Computed values

KNa2BiO4 in P2/c by r2SCAN+rVV10 -> density 5.01 g/cm³, energy above competing phases 46 meV/atom, cohesive energy 3.64 eV/atom
As2 Ca1 Fe4 O24 S4 in Fddd by HSE -> computed least direct gap 3.20 eV, computed band gap with spin-orbit coupling 3.18 eV
Cd7 Pt3 in Imm2, compare: mixture by BEEF-vdW against the same mixture relaxed again -> energy in BEEF-vdW above the mixture of its competing phases 40 meV per atom
Ba2 O12 Re2 W1 in P2_1 by r²SCAN -> net moment 0.00 μB/atom
argutite (GeO2) by r2SCAN+rVV10 -> volume 9.2 Å³/atom; vs measured: volume 9.22 Å³/atom (diffraction)
Co1 Ge1 Ti1 in P4/nmm by r²SCAN -> largest atomic moment 0.79 μB, magnetisation 0.21 T, size of the spin polarisation at Fermi level 40 %, lead of parallel spins over the best other order 8.7 meV per magnetic atom
α-SrAl2O4 by r²SCAN -> bulk modulus 87 GPa
Ni3 Zn9 Zr1 in C2/m by r²SCAN -> bulk modulus 129 GPa
Ba2Bi2O5 in Pbam by r2SCAN+U -> computed band gap 1.32 eV
Co1 Cu2 Ga7 in P4/mnc, (001) facet, nonmagnetic calculation by r²SCAN -> surface energy 0.83 J/m2
BaMn4FeGe2Sb in P4/nmm by r²SCAN (remark: the magnetic order is undecided) -> net moment 0.99 μB/atom
F7 Ga1 Sn1 in P2_1 by r2SCAN+rVV10, averaged at 300 K -> mean hole mass 10.76 mₑ
Ca1 Cd2 F6 in P-3m1 by r²SCAN -> net moment 0.00 μB/atom
Ba1 C12 O8 Zr16 in R-3m by r²SCAN -> energy of formation -1.85 eV/atom
B2 Ir5 Mn1 Zr2 in P4/mbm by r²SCAN -> energy of formation -0.80 eV/atom
B1 Hf5 Sb3 in P6_3/mcm, (10-10) facet by r²SCAN -> surface energy 1.14 J/m2
Ba4 P2 S1 in Cc by r2SCAN+rVV10 -> shear modulus 22 GPa, Young's modulus 54 GPa
As2 Ca8 S5 in Cmc2_1, (001) facet by r²SCAN (remark: may be polar) -> surface energy 0.74 J/m2
Ba2 Cs1 Ge4 La1 in Pmmn by r²SCAN -> bulk modulus 25 GPa
B3 N4 Nd1 in P-62c by r²SCAN -> bulk modulus 255 GPa
Ba3 Hg1 Nb2 O9 in P-3m1 by r²SCAN -> bulk modulus 135 GPa
Al1 Ca1 Gd2 Mg1 N1 O11 Si3 in F222 by r²SCAN -> density 5.15 g/cm³, energy above competing phases 46 meV/atom, cohesive energy 6.44 eV/atom
Ge1 Li20 O40 Si8 Sr10 in P1, (1-11) facet by r²SCAN -> surface energy 0.94 J/m2
La10 Na1 Rh6 Ru4 Si10 in I4/mmm, nonmagnetic calculation by r²SCAN -> density 6.54 g/cm³, cohesive energy 5.57 eV/atom, states at Fermi level 0.593 per eV per atom
Cr7 Ir1 Nb8 O32 in P-1 by r2SCAN+U -> volume 10.7 Å³/atom
PrNi4Ru in Cmmm, (131) surface by r²SCAN -> surface energy 1.93 J/m2
Nb1 P1 in P6_3/mmc, (10-11) facet by r²SCAN -> surface energy 2.07 J/m2
Hf2 S6 Th1 in P-31m by r2SCAN+D4 -> density 5.70 g/cm³, energy above competing phases 101 meV/atom
Sr3Ru3O13 in P-1 by r²SCAN (remark: with most of the surface rearranged) -> share of the equilibrium shape on its main form of face 52 %, mean surface energy of the equilibrium shape 0.36 J/m², formation energy of a 5 nm particle -1.641 eV per atom, sphericity of the equilibrium shape 0.80
Li2V7Si4S16 in P1, gap: HSE06, wavelength: 589, thickness: 500 by r2SCAN+rVV10 with independent particles and HSE06's gap, at long wavelengths -> long-wave refractive index by independent particles 2.44, long-wave birefringence by independent particles 0.080
Ni5 Pt1 Zn2 in I4/mmm, (100) facet by r²SCAN -> work function 4.53 eV
Ho3 O7 Ta1 in P1 by r²SCAN -> volume 12.8 Å³/atom